{"formula": "trigonal SrCaNI", "sg": "P3̄m1", "xc": "HSE06", "volume [Å³ per atom]": 24.8}
{"formula": "rhombohedral Fe₆InSi", "sg": "R3̄m", "case": "FM state", "xc": "PBEsol", "volume [Å³ per atom]": 11.9}
{"formula": "cubic TaRuFeIn", "sg": "F4̄3m", "xc": "vdW-DF3-opt2", "volume [Å³ per atom]": 15.0}
{"formula": "Pb3CdSe4", "sg": "P4/mmm", "xc": "PET-MAD-S 1.6 (machine-learned potential)", "volume [Å³ per atom]": 28.1}
{"formula": "Ti", "sg": "P6/mmm", "case": "+1% uniaxial strain along [0001]", "xc": "HSE12s", "volume [Å³ per atom]": 17.0, "observed": "unstrained Ti (P63/mmc): volume 17.64 Å³/atom (diffraction)"}
{"formula": "orthorhombic BaSr₂RhO₅", "sg": "Immm", "xc": "PBEsol", "volume [Å³ per atom]": 14.7}
{"formula": "trigonal Ga₂SiGeO₆", "sg": "P31m", "case": "at 9 GPa", "xc": "r2SCAN", "volume [Å³ per atom]": 11.4}
{"formula": "Ba5Sr3Ca2Zn2", "sg": "I4mm", "case": "I4mm order with 29% unlike pairs", "xc": "PBEsol", "volume [Å³ per atom]": 44.3}
{"formula": "VIr3Ga2", "sg": "P4/mmm", "case": "at 5 GPa", "xc": "HSE06", "volume [Å³ per atom]": 13.4}
{"formula": "Ba3GeO", "sg": "Pm-3m", "xc": "r2SCAN", "volume [Å³ per atom]": 31.0}
{"formula": "Sc2TaC2", "sg": "C2/c", "case": "-1% biaxial strain in the (001) plane", "xc": "PET-MAD-S 1.6 (machine-learned potential)", "volume [Å³ per atom]": 14.4}
{"formula": "cubic tungsten", "sg": "Im3̄m", "xc": "PET-OMat-S (machine-learned potential)", "volume [Å³ per atom]": 16.2, "observed": "volume 15.85 Å³/atom (diffraction)"}
{"formula": "PbZn2SeTe2", "sg": "P3m1", "xc": "PBEsol", "volume [Å³ per atom]": 30.5}
{"formula": "tetragonal CaCoNiPb₂", "sg": "P4₂/mmc", "xc": "r2SCAN", "volume [Å³ per atom]": 22.4}
{"formula": "orthorhombic Sc₄GeTe₃", "sg": "Cmmm", "case": "Immm configuration, 42% heteroatomic pairs", "xc": "MACE-MPA-0 (machine-learned potential)", "volume [Å³ per atom]": 24.7}
{"formula": "monoclinic In₂PAs", "sg": "Pm", "case": "under biaxial strain of +0.8% in the (001) plane", "xc": "PBEsol", "volume [Å³ per atom]": 27.0}
{"formula": "tetragonal oxygen", "sg": "P4₂/mnm", "case": "at 4 GPa", "xc": "r²SCAN+D3(BJ)", "volume [Å³ per atom]": 12.8}
{"formula": "tetragonal FePtAgCu", "sg": "I4̄m2", "xc": "vdW-DF2", "volume [Å³ per atom]": 15.9}
{"formula": "ScInGa2N4", "sg": "P4/mmm", "xc": "r2SCAN", "volume [Å³ per atom]": 10.9}
{"formula": "trigonal PtCo₄Pd", "sg": "P3m1", "xc": "PBEsol", "volume [Å³ per atom]": 12.1}
{"formula": "rhombohedral In₂Ga₃N₃Sb₂", "sg": "R3m", "xc": "r2SCAN", "volume [Å³ per atom]": 18.7}
{"formula": "orthorhombic TaRu₂Co", "sg": "Pmm2", "xc": "SOGGA", "volume [Å³ per atom]": 13.4}
{"formula": "thiourea (CH₄N₂S) phase VI", "case": "at 2 GPa", "xc": "HSE06+D3", "volume [Å³ per atom]": 9.5}
{"formula": "hexagonal indium monosulfide", "sg": "P6₃/mmc", "case": "at 8 GPa", "xc": "LDA", "volume [Å³ per atom]": 21.9, "observed": "InS (Pnnm) at ambient pressure: volume 23.29 Å³/atom (diffraction)"}
{"formula": "tetragonal cesium copper tribromide", "sg": "I4/mmm", "case": "ε_[001] = +1.6%, uniaxial", "xc": "MACE-MPA-0 (machine-learned potential)", "volume [Å³ per atom]": 33.4, "observed": "unstrained CsCuBr3 (C2221): volume 30.98 Å³/atom (diffraction)"}
{"formula": "tetragonal Hf₂FeAl", "sg": "P4/mmm", "case": "parallel spin alignment", "xc": "PBEsol", "volume [Å³ per atom]": 16.7}
{"formula": "cubic Ca₂ZnSi", "sg": "Fm3̄m", "xc": "PET-OMat-S (machine-learned potential)", "volume [Å³ per atom]": 23.9}
{"formula": "VS", "sg": "Pnma", "case": "+0.8% uniaxial strain along [100]", "xc": "r2SCAN", "volume [Å³ per atom]": 13.5, "observed": "unstrained VS (Pnma): volume 14.11 Å³/atom (diffraction)"}
{"formula": "orthorhombic Re₅Ga", "sg": "Cmmm", "xc": "PBEsol", "volume [Å³ per atom]": 14.5}
{"formula": "rhombohedral Y₆IrS₁₂", "sg": "R3̄", "xc": "MACE-MPA-0 (machine-learned potential)", "volume [Å³ per atom]": 23.0}
{"formula": "trigonal Ga₃AlTeSe₃", "sg": "P3m1", "case": "at 4 GPa", "xc": "rev-vdW-DF2", "volume [Å³ per atom]": 23.9}
{"formula": "monoclinic Ca₂Fe₂Ga₂C", "sg": "C2/m", "xc": "PET-OMat-S (machine-learned potential)", "volume [Å³ per atom]": 17.5}